According to r²SCAN, TiTaHfRu3 (space group P3m1) has a density of 12.56 g/cm³, a mean distance to the nearest neighbour of 2.691 Å, a lattice constant a of 4.454 Å, a lattice constant c of 5.469 Å and a mean distance from the Hf site to its 14 nearest neighbours of 2.922 Å.
At the r²SCAN level, Au2HgSnS3Te (space group Cm) shows a density of 7.189 g/cm³, a mean distance to the nearest neighbour of 2.437 Å, a lattice constant a of 8.801 Å, a lattice constant b of 8.114 Å, a lattice constant c of 7.403 Å and a β of the conventional cell of 125.0 °.
According to GGA-PBEsol, SrMg2In2 (space group I4/mmm) has a density of 4.388 g/cm³, a mean distance to the nearest neighbour of 3.023 Å, a lattice constant a of 4.691 Å, a lattice constant c of 12.58 Å and a mean distance from the Mg site to its 5 nearest neighbours of 2.898 Å.
According to r²SCAN, Y6Pd2Li3Ag (space group I4mm) has a density of 5.084 g/cm³, a mean distance to the nearest neighbour of 3.070 Å, a lattice constant a of 5.100 Å, a lattice constant c of 21.97 Å, a mean distance from Ag to its 8 nearest neighbours of 3.149 Å and a mean distance from Li to its 8 nearest neighbours of 3.204 Å.
According to GGA-PBEsol, defect chalcopyrite cadmium gallium selenide (space group I-4) has a density of 5.334 g/cm³, a mean distance to the nearest neighbour of 2.452 Å, a lattice constant a of 5.725 Å, a lattice constant c of 10.78 Å and a mean distance from the Cd site to its 4 nearest neighbours of 2.633 Å. In experiments on CdGa2Se4 (I-4), the density is 5.32 g/cm³ (defect chalcopyrite) and a = 5.743, c = 10.756 Å (structure refinement).
At the HSE level, MgCdHgZnTe4 (space group Pm) shows a density of 5.696 g/cm³, a mean distance to the nearest neighbour of 2.740 Å, a lattice constant a of 6.415 Å, a lattice constant b of 4.551 Å, a lattice constant c of 9.119 Å and a β of the conventional cell of 90.01 °.
At the r²SCAN level, Hf5ZrO3 (space group P31m) shows a density of 12.34 g/cm³, a lattice constant a of 5.565 Å, a lattice constant c of 5.177 Å and a mean distance from the Hf site to its first shell of neighbours of 2.884 Å.
At the r²SCAN level, SrRhGe3 (space group I4mm) shows a density of 6.738 g/cm³, a mean distance to the nearest neighbour of 2.613 Å, a lattice constant a of 4.459 Å, a lattice constant c of 10.12 Å and a mean distance from the Rh site to its 5 nearest neighbours of 2.457 Å.
According to r²SCAN, SrCd4 (space group I4/mmm) has a density of 6.689 g/cm³, a mean distance to the nearest neighbour of 2.983 Å, a lattice constant a of 4.586 Å, a lattice constant c of 12.68 Å and a mean distance from the Cd site to its first shell of neighbours of 2.888 Å.
According to HSE, RbBiSTe (space group R3m) has a density of 5.622 g/cm³, a mean distance to the nearest neighbour of 3.058 Å, a lattice constant a of 4.355 Å, a lattice constant c of 24.50 Å and a mean distance from the Rb site to its 6 nearest neighbours of 3.513 Å.
At the r²SCAN level, MgZnPbSnSe4 (space group P2/m) shows a density of 6.337 g/cm³, a mean distance to the nearest neighbour of 2.805 Å, a lattice constant a of 7.030 Å, a lattice constant b of 4.042 Å, a lattice constant c of 7.143 Å and a β of the conventional cell of 109.2 °.
At the r²SCAN level, Pt2CuGa (space group Pmmm) shows a density of 15.58 g/cm³, a mean distance to the nearest neighbour of 2.653 Å, a lattice constant a of 2.837 Å, a lattice constant b of 3.492 Å, a lattice constant c of 5.631 Å and a mean distance from the Ga site to its 12 nearest neighbours of 2.711 Å.
According to GGA-PBEsol, praseodymium chromite (PrCrO3) (space group R-3c) has a density of 7.155 g/cm³, a mean distance to the nearest neighbour of 2.030 Å, a lattice constant a of 5.469 Å, a lattice constant c of 12.95 Å and a mean distance from the Pr site to its 3 nearest neighbours of 2.329 Å. As measured, PrCrO3 (perovskite, Pnma) has a density of 6.949 g/cm³ (from unit-cell volume).
According to r²SCAN, YGa3N4 (space group I-42m) has a density of 5.716 g/cm³, a mean distance to the nearest neighbour of 1.995 Å, a lattice constant a of 4.738 Å, a lattice constant c of 9.167 Å and a mean distance from the Y site to its 4 nearest neighbours of 2.219 Å.
At the r²SCAN level, Tl2NbIO6 (space group R3m) shows a density of 7.529 g/cm³, a mean distance to the nearest neighbour of 2.039 Å, a lattice constant a of 6.005 Å, a lattice constant c of 15.35 Å, a mean distance from I to its 3 nearest neighbours of 1.853 Å and a mean distance from Nb to its 3 nearest neighbours of 1.816 Å.
At the r²SCAN level, In3BP4 (space group P-4m2) shows a density of 4.576 g/cm³, a mean distance to the nearest neighbour of 2.384 Å, a lattice constant a of 3.871 Å, a lattice constant c of 11.60 Å and a mean distance from the In site to its 4 nearest neighbours of 2.507 Å.
According to r²SCAN, Ca4SSe3 (space group Cmmm) has a density of 3.514 g/cm³, a mean distance to the nearest neighbour of 2.920 Å, a lattice constant a of 8.311 Å, a lattice constant b of 11.75 Å, a lattice constant c of 4.154 Å and a mean distance from the Ca site to its 6 nearest neighbours of 2.938 Å.
According to HSE, rock-salt BaO (space group Fm-3m) (+1% biaxial strain in the (110) plane) has a density of 5.954 g/cm³, a mean distance to the nearest neighbour of 2.768 Å, a shortest distance from O to its first shell of neighbours of 2.768 Å, a longest distance from O to its first shell of neighbours of 2.792 Å and a strain normal to the (110) plane of -0.779 %. Experiment gives unstrained BaO (halite, Fm-3m) a density of 6.09 g/cm³ (calculated from molar volume).
At the r²SCAN level, Hf6Nb2CrIn3 (space group Cmmm) shows a density of 11.28 g/cm³, a mean distance to the nearest neighbour of 2.901 Å, a lattice constant a of 4.904 Å, a lattice constant b of 14.69 Å, a lattice constant c of 6.756 Å and a mean distance from Cr to its 8 nearest neighbours of 2.852 Å.
At the r²SCAN level, SrCa3S4 (space group R-3m) shows a density of 2.885 g/cm³, a mean distance to the nearest neighbour of 2.879 Å, a lattice constant a of 4.089 Å, a lattice constant c of 40.09 Å and a mean distance from the Ca site to its 6 nearest neighbours of 2.866 Å.
At the r²SCAN level, In6PAs4Sb (space group Pmm2) shows a density of 5.432 g/cm³, a mean distance to the nearest neighbour of 2.648 Å, a lattice constant a of 4.354 Å, a lattice constant b of 4.354 Å, a lattice constant c of 18.41 Å and a mean distance from the In site to its 4 nearest neighbours of 2.664 Å.
At the rVV10 level, CdHgS2 (space group C2) shows a density of 6.676 g/cm³, a mean distance to the nearest neighbour of 2.484 Å, a lattice constant a of 20.52 Å, a lattice constant b of 4.114 Å, a lattice constant c of 7.106 Å and a β of the conventional cell of 110.2 °.
At the r²SCAN level, Ta4Ge3Sn (space group R3m) shows a density of 11.32 g/cm³, a mean distance to the nearest neighbour of 2.635 Å, a lattice constant a of 4.594 Å, a lattice constant c of 25.53 Å and a mean distance from the Ta site to its 4 nearest neighbours of 2.764 Å.
According to r²SCAN, Sc2N (space group I41/amd) has a density of 3.602 g/cm³, a mean distance to the nearest neighbour of 2.234 Å, a lattice constant a of 4.455 Å, a lattice constant c of 9.656 Å and a shortest distance from Sc to another atom of 2.234 Å.